First-principles data

Formula & Space group & Case & Functional & Remark & Result & experiment \\
\hline
GaVS$_{2}$Se$_{2}$ & P2/m & - & PBE+D3(BJ) & - & volume 19.2 Å³ per atom & - \\
ordered Ge$_{0.375}$Si$_{0.625}$ & Pmm2 & ε$_{biax}$ = +1% in the (001) plane & Tersoff (force field) & - & volume 21.2 Å³ per atom & - \\
ZnSe (zinc(II) selenide) & - & ε$_{biax}$ = -0.5% in the (001) plane & Stillinger-Weber (force field) & - & volume 22.7 Å³ per atom & unstrained ZnSe (F-43m): volume 22.76 Å³/atom (diffraction) \\
InCu7O4 & P2/m & +1.5% biaxial strain in the (100) plane & PBE0 & - & calculated smallest direct gap 2.320 eV & - \\
Cd$_{2}$HfZrO$_{6}$ & P4/mmm & - & PBE & - & density 7.000 g/cm³; mean distance to the nearest neighbour 2.228 Å; lattice constant a 4.122 Å; lattice constant c 8.246 Å; mean distance from the Cd site to its 12 nearest neighbours 2.915 Å & - \\
Ge$_{4}$Si$_{3}$C$_{3}$ & R3m & - & PBEsol & - & volume 15.8 Å³ per atom & - \\
ReMoS$_{3}$Se & P3m1 & - & optB88-vdW & - & energy of formation -0.67 eV per atom & - \\
TiCu & R-3m & - & EAM (force field) & doubtful: it relaxed to a cell whose proportions differ from the given one's by over 8% & volume 15.0 Å³ per atom & TiCu (P4/mmm): volume 14.08 Å³/atom (diffraction) \\